Benchmark for VO(SO4)·3H2O (P21/c)

Volume: calculated: r2SCAN+U+rVV10 9.44 Å³/atom | expt.: 9.90 Å³/atom (diffraction)